Calculated properties

When CuBiBr2I2 (P2/m, No. 10) (at 1.5 GPa) is calculated with DFT-HSE06, the computed Eg (direct) is 1.400 eV.

We ran HSE06@PBE on Ga7BAs8 (Pm, No. 6) and found that its computed Eg (direct) is 1.129 eV.

When Rb2PdF6 (Fm-3m, No. 225) (-1% biaxial strain in the (001) plane) is calculated with GLLB-SC, the computed Eg (direct) is 4.063 eV.

When monoclinic Li2CO3 is calculated with HSE06@PBE, the computed Eg (direct) is 7.393 eV. Measurements on it find an optical gap of 7.5 eV (roughly, between 7.1 and 7.6 eV by the onset's assumed shape, at 295 K, by reflection electron energy loss spectroscopy).

When ordered AlP0.375As0.625 (Amm2, No. 38) is calculated with DFT (LDA), the computed Eg (direct) is 1.387 eV.

When SrMnSbF (P4/nmm, No. 129) (-0.75% biaxial strain in the (001) plane) is calculated with DFT-PBEsol, the computed Eg (direct) is 0.448 eV.

We ran B3LYP on cubic perovskite BaTiO3 (+2.4% biaxial strain in the (001) plane) and found that its computed Eg (direct) is 3.329 eV. When unstrained BaTiO3 (Pm-3m) is measured, the band gap is 3.41 eV (thermal gap from high-temperature equilibrium conductivity (above 600 C), conductivity minimum vs PO2).

When KLaHfO4 (P4/nmm) is calculated with revPBE, the computed Eg (direct) is 3.604 eV.

When Cd3Be3SSe5 (P3m1, No. 156) is calculated with HSEsol, the computed Eg (direct) is 1.756 eV.

We ran DFT-PBE on Te4Se5 (P1, No. 1) (P1 order with 22% unlike pairs) (remark: doubtful: the gap is so narrow that the bands may be crossed or inverted) and found that its computed Eg (direct) is 0.031 eV.

We ran DFT-PBE on TiWO5 (Pmn21, No. 31) (-1% biaxial strain in the (001) plane) and found that its computed Eg (direct) is 1.676 eV.

We ran GW (G₀W₀@PBE) on SiC (Amm2, No. 38) and found that its computed Eg (direct) is 0.955 eV. As measured, SiC (3C, F-43m) has a smallest direct gap of 6.0 eV (298 K).

When B3P2As (I-4m2, No. 119) (+0.5% uniaxial strain along [100]) is calculated with GW (G₀W₀@PBE), the computed Eg (direct) is 1.779 eV.

When rutile-type ZrO2 (on the lattice of SnO2) is calculated with HSE06@PBE, the computed Eg (direct) is 5.634 eV. Measurements on unstrained ZrO2 (monoclinic, P21/c) find a smallest direct gap of 5.3 eV (electron energy loss spectroscopy).

When ordered AlP0.5As0.5 (R3m, No. 160) (+1.5% uniaxial strain along [11-20], other dimensions held) is calculated with PBE+D4, the computed Eg (direct) is 2.097 eV.

When HfO2 (P42/nmc, No. 137) (+1.6% biaxial strain in the (001) plane) is calculated with PBE0@PBE, the computed Eg (direct) is 7.079 eV. In the lab, unstrained HfO2 (monoclinic, P21/c) shows a smallest direct gap of 5.61 eV (powder, 300 K, diffuse reflectance).